We ran DFT-HSE06 on ZrBaN2 (P4/nmm) and found that its calculated VBM–CBM gap is 2.0 eV. In experiments on ZrBaN2 (P4/nmm), the band gap is 1.97 eV (polycrystal, optical absorption edge).

We ran DFT-r2SCAN on Sr2PdO2F2 (I4/mmm) and found that its calculated VBM–CBM gap is 0.0 eV.

When Rb2Cs3Br2Cl3 (P4/mmm) is calculated with DFT-HSE06, the calculated VBM–CBM gap is 5.8 eV.

When PbICl (F-43m) is calculated with DFT-HSE06, the calculated VBM–CBM gap is 3.2 eV.

When Rb2SiI6 (Fm-3m) is calculated with DFT-HSE06, the calculated VBM–CBM gap is 0.7 eV.

When La4N2Se3 (C2/c) is calculated with DFT-r2SCAN, the calculated VBM–CBM gap is 1.9 eV.

When matlockite-type barium fluoroiodide is calculated with HSEsol, the calculated VBM–CBM gap is 4.8 eV.

When LuCsS2 (P6_3/mmc) is calculated with DFT-HSE06, the calculated VBM–CBM gap is 3.1 eV.